Simulation summary

BaSrHfZrO6 (Pmmm), +1.5% shear strain between [001] and [010]
functional: PBE
remark: doubtful: the cells may differ in a second way, such as a distortion that only some of them made, so their differences needn't come from the stated change
CBM effective mass: 0.48 mₑ

ZrMoNi₆ (#25)
functional: SevenNet-l3i5 (machine-learned potential)
remark: without LO-TO splitting
maximum zone-center phonon frequency (no LO-TO splitting): 258 1/cm

CdI2-type platinum diselenide
functional: PBE+D3(BJ)
wavenumber of the lowest-lying optical phonon at the Brillouin zone centre (negative if imaginary): 160.1 1/cm

MnCrB7C (Pm)
functional: LDA
remark: doubtful: it includes the strain energy of another functional's geometry
formation enthalpy: -0.2 eV atom⁻¹

TaRu2Al (P4/mmm), +5.4% shear strain between [100] and [001]
functional: PET-OMat-S (machine-learned potential)
strain energy: 14.09 meV per atom
shearing stress: 5.632 GPa

InAlSn₂O₆ (#146), +1% equibiaxial strain in (0001), other strain components zero
functional: PBEsol
CBM effective mass: 1.33 mₑ

HfNiGe (F-43m)
functional: GW (G0W0@LDA)
calculated energy band gap: 0.9 eV

NbWS₂Se₂ (#187), ε_biax = -1% in the (0001) plane
functional: PBE+D3(BJ)
density of states N(E) averaged over approximately E_F ± 0.2 eV: 0.481 states/eV per atom
strain energy: 3.179 meV per atom
avg. in-plane stress (+ = tension): -2.503 GPa

MnPd₂Al (#225), cell parameters taken from MnCu₂Al
functional: PBEsol
⟨d_NN⟩: 2.531 Å
avg. NN distance at the Pd site (8 neighbors): 2.531 Å

CaTi₂O₄ (#63), under uniaxial strain of -1.6% in the [010] direction
functional: PBE
density of states N(E) averaged over approximately E_F ± 0.4 eV: 0.412 states/eV per atom
strain energy: 1.876 meV per atom
applied uniaxial stress (σ > 0 for tension): -3.352 GPa

Bi₄PO₄Cl (#12)
functional: LDA
average volume per atom: 18 Å³/atom

Li₄CuCoO₄ (#10)
functional: PBE
formation enthalpy: -1.4 eV atom⁻¹

gamma-TaNO
functional: PBE0@PBE
calculated energy band gap: 4.2 eV
observed: optical gap 2.15 eV (roughly, at an unstated temperature)

orthorhombic barium iodide
functional: PBE+D3(BJ)
average volume per atom: 41 Å³/atom
observed: volume 42.18 Å³/atom (diffraction)

SnSSe (#160), under uniaxial strain of +0.8% in the [11̄00] direction
functional: PBE0@PBE
calculated smallest valence-to-conduction band gap at the same k-point: 1.950 eV

HgZnSeTe (#160), ε_biax = -3% in the (101̄0) plane
functional: r²SCAN
remark: without LO-TO splitting
maximum zone-center phonon frequency (no LO-TO splitting): 189 1/cm

YSi₂NbO₈ (#82), ε_biax = -2.4% in the (001) plane
functional: SevenNet-l3i5 (machine-learned potential)
average volume per atom: 10 Å³/atom

SnCdSeTe (#31)
functional: HSE06@PBE
calculated energy band gap: 0.5 eV

Li5PS4Cl2 (Amm2)
functional: PET-OMAD-S (machine-learned potential)
average volume per atom: 18 Å³/atom

CuAgCl₂ (#123)
functional: PBE
wavenumber of the lowest-lying optical phonon at the Brillouin zone centre (negative if imaginary): -103.0 1/cm

CaRuO₂Se (#123), at 15 gigapascals
functional: HSE06
remark: doubtful
largest local spin magnetic moment μ_spin: 0.866 μ_B

V₄CN₃ (#221)
functional: r²SCAN
formation enthalpy: -1.0 eV atom⁻¹

Zr₂HfO₆ (#71)
functional: PBE
average volume per atom: 11 Å³/atom

Cs₂AuPCl₆ (#123)
functional: PBEsol
remark: doubtful: the k-mesh, or the interpolation on it, may be too coarse
density of states at the Fermi level: 0.139 states/eV per atom